DFT results

cubic RhSn(110) (P2₁3); DFT-r2SCAN; E_surf 1.13 J m⁻²
triclinic LiSiSe₂ (P1̄); DFT-r2SCAN; calculated density 3.50 g/cm^3; cohesion energy 3.69 eV atom⁻¹
PbLa7GaAl7O24 (P1), (10-1) surface; DFT-r2SCAN (remark: may be polar); E_surf 1.45 J m⁻²
trigonal Y₃Ni₂₅ (P3̄m1); DFT-r2SCAN (remark: the magnetic order is undecided); largest local moment 1.01 Bohr magnetons; spontaneous magnetization 0.44 T; abs((N_↑ − N_↓)/(N_↑ + N_↓)) at E_F 69 %
monoclinic AlV₂O₄ (P2₁/m); DFT-r2SCAN; shear modulus 87 GPa; Young's modulus of elasticity 228 GPa
tetragonal PbMg₁₅Te₁₆ (P4̄m2), H in an interstitial position (Hᵢ); r2SCAN, against HSE06's band edges; donor depth below E_c 1.56 eV; acceptor ionization energy ΔE_A from the valence band edge 0.35 eV; deepest defect level measured from the nearest band edge 0.35 eV; formation energy of H_i⁺ at the VBM 1.44 eV
BeSiAs2 (Pna21), (110) surface; DFT-r2SCAN; ionisation energy 5.20 eV
tetragonal Ba₂MgO₂F₂ (I4/mmm); DFT-r2SCAN; mean atomic volume 16.2 Å³ per atom
orthorhombic CuSi₂N₃ (Cmc2₁), neutral N vacancy (V_N); DFT-r2SCAN; net magnetic moment of the vacancy supercell relative to the pristine supercell 1 Bohr magnetons
monoclinic La₂TaVO₆(112) (P2₁/c); DFT-r2SCAN; E_surf 1.02 J m⁻²
rhombohedral MgThN₂ (R3̄m); DFT-HSE06; calculated E_g^dir 3.17 eV; calculated electronic band gap E_g with SOC included 2.27 eV
orthorhombic ZnSn₂O₅ (Cmcm); DFT-r2SCAN; bulk modulus K 160 GPa
β-ferrous molybdate(110); r2SCAN+U+rVV10; E_surf 0.41 J m⁻²
monoclinic ErMoO₄Cl (C2/m); r2SCAN+rVV10; shear modulus 22 GPa; Young's modulus of elasticity 61 GPa
Ca2NdAg2 (P4/mbm); r2SCAN, for its lowest face; surface energy 0.75 J m⁻²; work function 3.11 eV
monoclinic LiCaLaWO₆ (P2₁); a hybrid's calculation of manganese's light (HSE06 ΔSCF on r2SCAN+U's structure, scaled to measurement); Mn²⁺ photoluminescence (PL) energy 2.01 eV